First-principles data

r²SCAN gives SmNiSi3 in Cmmm an intermediate-to-maximum principal plasma frequency ratio of 0.92, a solar absorptance α_s (flat surface) of 48 %, a T_vis (daylight, 200 nm thick film) of 0.00 %, a plasmonic figure of merit −ε′/ε″ at 555 nm of 0.00, a power reflection coefficient at 555 nm of 51 % and a variation of reflectance R with polarisation at 555 nm of 9 points. Experiment gives AgIn5Te8 (P-42m) a thermal conductivity of 1.08 W/(m K) (polycrystal, 295 K, laser flash). Boltzmann equation in r2SCAN+rVV10 predicts that AgIn5Te8 in P-42m has a wave-like tunneling fraction of the lattice thermal conductivity at 300 K from the Boltzmann transport equation with r2SCAN of 4.57 %, an anisotropy factor κ_lat(max)/κ_lat(min) at T = 300 K from the BTE with the r2SCAN meta-GGA of 2.07, a lowest principal lattice thermal conductivity at 300 K from the phonon Boltzmann equation with r2SCAN force constants of 1.06 W m⁻¹ K⁻¹, a r2SCAN BTE mode-averaged phonon linewidth normalized by frequency at 300 K of 1.67 % and an average κ_L at 300 K (BTE, r2SCAN) of 1.82 W m⁻¹ K⁻¹. Meep, on r2SCAN predicts that BiNiSe in F-43m has a contrast of the reticle's dense line/space pattern of 93.9 % and a reticle-induced offset in best focus between two pitches of 11.3 nm. r²SCAN predicts that the (011) Ca2NiPd2 surface in Immm (no spin) has an E_vac − E_F of 2.95 eV. vdW-DF3-opt2 gives Ta2PdS6 in C2/m a ΔE_f of -0.93 eV per atom. Boltzmann equation in PBEsol gives NaCe4S5 in I4/m (temperature: 300) (remark: without scattering by electrons or spins; metallic, and in good metals electrons carry most of the heat; the lattice part leaves out scattering by electrons, so may be too high) a mean κ_L at 300 K (BTE, PBEsol) of 36.27 W m⁻¹ K⁻¹, a lattice thermal conductivity along the least conductive direction at 300 K (BTE, PBEsol) of 29.60 W m⁻¹ K⁻¹ and a κ_L,max/κ_L,min at 300 K from the PBEsol phonon BTE of 1.68. r²SCAN predicts that the (10-13) Sr4Pd5As3 surface in P-6m2 has an E_surf of 0.93 J/m². Meep, on r2SCAN predicts that V4AlGeC2 in P-6m2 has a contrast of the reticle's dense line/space pattern of 91.9 % and a reticle-induced offset in best focus between two pitches of 7.2 nm. r²SCAN gives the (110) chalcopyrite silver indium telluride surface an E_surf of 0.28 J/m². HSE06, intrinsic part, bands filled at 300 K predicts that IrPdB in Fdd2 has a HSE06 SHC of 266 ħ/e S/cm and a SHC for spin along the spin-current direction (HSE06) of 212 ħ/e S/cm. G0W0 with spin-orbit coupling predicts that Rb2AlF5 (rubidium pentafluoroaluminate) in P4/mmm has a calculated bandgap energy of 11.04 eV. r²SCAN gives KAu3In4 in C2/m a cell volume per atom of 24.1 Å³/atom.